Computed values

PtPd₂As (Cmcm, No. 63)
functional: DFT-r2SCAN
computed band gap with spin-orbit coupling: 0.00 eV

Mg4Au3As (R-3m)
functional: DFT-r2SCAN
computed band gap with spin-orbit coupling: 0.00 eV

PdIrLaAs₂ (P4/nmm, No. 129)
functional: DFT-HSE06
computed band gap with spin-orbit coupling: 0.00 eV

CaLaNi2Sb2 (P63/mmc)
functional: DFT-r2SCAN
computed band gap with spin-orbit coupling: 0.00 eV

Zn₄Pt₅Co (P4/mmm, No. 123)
functional: DFT-r2SCAN
computed band gap with spin-orbit coupling: 0.00 eV

Ga₆Au₂LaBa₃ (P6/mmm, No. 191)
functional: DFT-r2SCAN
computed band gap with spin-orbit coupling: 0.00 eV

Sn₂Pd₄Ca₃P₂ (P3̄m1, No. 164)
functional: DFT-HSE06
computed band gap with spin-orbit coupling: 0.00 eV

Au₂Pd₃Sc (Cmmm, No. 65)
functional: DFT-r2SCAN
computed band gap with spin-orbit coupling: 0.00 eV

ReTaSi (Ima2, No. 46)
functional: DFT-r2SCAN
computed band gap with spin-orbit coupling: 0.00 eV
experiment: band gap 0 eV (a metal, no gap)

Pt₂Ca₂P (C2/c, No. 15)
functional: DFT-r2SCAN
computed band gap with spin-orbit coupling: 0.00 eV

PtBi₃O₇ (C222₁, No. 20)
functional: DFT-HSE06
computed band gap with spin-orbit coupling: 0.00 eV

CuAuTe (C2/m)
functional: DFT-HSE06
computed band gap with spin-orbit coupling: 0.00 eV

MoPuB₄ (Pbam, No. 55)
functional: DFT-r2SCAN
computed band gap with spin-orbit coupling: 0.00 eV

La2IrPtC (P4/mmm)
functional: DFT-r2SCAN
computed band gap with spin-orbit coupling: 0.00 eV

Ga₂Y₄Te (I4̄2d, No. 122)
functional: DFT-r2SCAN
computed band gap with spin-orbit coupling: 0.00 eV

Ir₂Rh₃Ni₂ (P1̄, No. 2)
functional: DFT-r2SCAN
computed band gap with spin-orbit coupling: 0.00 eV